DFT results

[PBE+U] calcium cadmium chromium oxide CaCdCr2O6 (space group Pmc2_1, No. 26): net magnetic moment μ = 0.4 μ_B/atom
[WC] rock-salt YN (space group Fm-3m, No. 225) (remark: doubtful: the gap is so narrow that the bands may be crossed or inverted): calculated electronic band gap = 0.1 eV; vs lab value: band gap = 1.5 eV
[rev-vdW-DF2] PtSeTe (space group P3m1, No. 156): elastic stiffness c13 = 36.63 GPa, elastic stiffness c33 = 52.10 GPa, elastic stiffness c44 = 30.65 GPa, VRH Poisson's ratio = 0.261, longitudinal acoustic velocity (polycrystalline average) = 3.304 km/s, transverse elastic wave velocity in the polycrystal = 1.879 km/s
[SevenNet-0 (machine-learned potential)] CaZn2O3 (space group P3m1): heat of formation = -1.9 eV atom⁻¹
[PET-MAD-S 1.6 (machine-learned potential)] cadmium bismuth oxide Cd2Bi2O7 (space group C2/m, No. 12): frequency of the lowest Γ-point optical mode (negative values denote imaginary frequencies) = -71.67 cm-1
[PBEsol] Ba2F2ClI (space group P4mm, No. 99), -1% uniaxial strain along [110]: mean atomic volume = 26 Å3/atom
[PBEsol] AlBN2 (space group P3m1, No. 156): density = 3.327 g/cm^3, average nearest-neighbor distance ⟨dNN⟩ = 1.641 angstrom, lattice parameter a = 2.851 angstrom, unit-cell parameter c = 4.665 angstrom, average nearest-neighbor distance at the 4-coordinate Al site = 1.823 angstrom
[PBE] wurtzite CdSe (space group P63mc): density = 5.325 g/cm^3, average nearest-neighbor distance ⟨dNN⟩ = 2.685 angstrom, lattice parameter a = 4.387 angstrom, unit-cell parameter c = 7.160 angstrom, average nearest-neighbor distance at the 4-coordinate Se site = 2.686 angstrom; vs lab value: density = 5.67 g/cm³ (hexagonal), a = 4.309, c = 7.034 Å (hexagonal)
[MACE-MPA-0 (machine-learned potential)] scandium yttrium aluminum oxide Sc2YAlO6 (space group P-6m2, No. 187): frequency of the lowest Γ-point optical mode (negative values denote imaginary frequencies) = -167.2 cm-1
[PBE] barium zirconium aluminum germanide BaZrAl4Ge4 (space group P2/m, No. 10), -1% biaxial strain in the (001) plane (remark: doubtful): energy difference ΔE with respect to the unstrained lattice = 1.173 meV atom⁻¹
[PBEsol] indium gallium aluminum oxide InGaAl2O6 (space group R3, No. 146), +0.75% biaxial strain in the (0001) plane: (0001) out-of-plane strain = -0.509 %
[HSE03] lead zirconium titanium oxide Pb2ZrTiO6 (space group Pmm2, No. 25), +0.5% biaxial strain in the (001) plane: calculated electronic band gap = 3.4 eV
[PBE+D3] cadmium mercury bromide CdHgBr4 (space group P-4m2, No. 115), +1% biaxial strain in the (001) plane: energy difference ΔE with respect to the unstrained lattice = 0.357 meV atom⁻¹, mean in-plane stress σ∥ (positive = tensile) = 0.170 GPa
[rev-vdW-DF2] intermetallic PdNi5Sn2 (space group Pmm2, No. 25), +4.5% shear strain between [100] and [010]: electronic density of states near the Fermi level (within about 0.2 eV) = 0.671 states/eV per atom, energy difference ΔE with respect to the unstrained lattice = 5.295 meV atom⁻¹, shear stress component = 2.753 GPa
[PET-OMat-S (machine-learned potential)] AlB3N2As2 (space group R3m, No. 160) (remark: without LO-TO splitting): highest optical phonon frequency at Γ = 902 cm-1
[PBEsol] beta-Si3N4 (space group P6_3/m, No. 176), started as P63: frequency of the lowest Γ-point optical mode (negative values denote imaginary frequencies) = 173.9 cm-1, mean electronic dielectric constant ε∞ = 4.317; vs lab value: electronic permittivity = 4
[PBE] orthorhombic RuTe2, +3.6% uniaxial strain along [100] (remark: doubtful: the gap is so narrow that the bands may be crossed or inverted): calculated electronic band gap = 0.1 eV; vs lab value: unstrained RuTe2 (phase not stated): band gap = 0.25 eV (thermal gap)
[GFN1-xTB (tight binding)] tungsten molybdenum sulfide WMo3S8 (space group Imm2, No. 44): average electron effective mass = 0.84 mₑ
[MACE-MPA-0 (machine-learned potential)] tungsten molybdenum sulfide WMoS4, two-dimensional (2D) nanosheet, +0.75% uniaxial strain along a shortest lattice vector: energy difference ΔE with respect to the unstrained lattice = 0.747 meV atom⁻¹, σ2D (uniaxial, tensile positive) = 1.071 N/m
[PBEsol] lithium niobium bismuth oxide Li2NbBiO6 (space group R3, No. 146), +1.5% biaxial strain in the (0001) plane: average electron effective mass = 0.64 mₑ
[PBEsol] Na6S5O (space group P31m, No. 157), +3.6% biaxial strain in the (0001) plane: average electron effective mass = 0.34 mₑ
[PET-OMat-S (machine-learned potential)] lithium zinc titanium hydride Li2ZnTiH8 (space group P-1, No. 2), +3% uniaxial strain along [001], other dimensions held (remark: doubtful: it relaxed to a cell whose proportions differ from the given one's by over 8%): energy difference ΔE with respect to the unstrained lattice = 0.317 meV atom⁻¹, axial stress under uniaxial loading (tensile positive) = 0.358 GPa
[PET-MAD-S 1.6 (machine-learned potential)] gallium telluride GaTe (space group F-43m, No. 216) (remark: doubtful: it includes the strain energy of another functional's geometry): heat of formation = -0.1 eV atom⁻¹; vs lab value: GaTe (C2/m): formation enthalpy = -78 kJ/mol, or -0.40421 eV/atom (298 K, calorimetry)
[PET-OMAD-S (machine-learned potential)] B1 HfN: heat of formation = -1.9 eV atom⁻¹; vs lab value: formation enthalpy = -374 kJ/mol (298 K)
[r²SCAN] sodium sulfide Na2S3 (space group Cmc2_1, No. 36): average electron effective mass = 0.52 mₑ
[PET-OMat-S (machine-learned potential)] titanium aluminum indium carbide Ti6AlInC2 (space group Pmma, No. 51), -1.5% biaxial strain in the (100) plane: energy difference ΔE with respect to the unstrained lattice = 6.382 meV atom⁻¹, mean in-plane stress σ∥ (positive = tensile) = -4.631 GPa
[PBE] intermetallic TiW (space group P4/mmm, No. 123): heat of formation = 0.2 eV atom⁻¹
[PET-OMat-S (machine-learned potential)] manganese tin titanium oxide MnSnTi2O6 (space group R3, No. 146): elastic stiffness c44 = 17.85 GPa, VRH Poisson's ratio = 0.378, longitudinal acoustic velocity (polycrystalline average) = 5.570 km/s, transverse elastic wave velocity in the polycrystal = 2.471 km/s, Debye temperature ΘD from the average sound velocity = 363.3 K
[PET-OMat-S (machine-learned potential)] intermetallic TaRu2Al (space group P4/mmm, No. 123), +1.8% shear strain between [100] and [001]: energy difference ΔE with respect to the unstrained lattice = 1.586 meV atom⁻¹, shear stress component = 1.876 GPa
[SevenNet-0 (machine-learned potential)] calcium zirconium titanium oxide Ca2ZrTiO6 (space group P4/mmm, No. 123) (remark: without LO-TO splitting): highest optical phonon frequency at Γ = 801 cm-1
[PBEsol] Cd2SSe (space group P3m1), +0.75% biaxial strain in the (0001) plane: mean atomic volume = 27 Å3/atom
[GW (G0W0@PBE)] GaAl2As3 (space group I-4m2): calculated minimum vertical band gap = 1.905 eV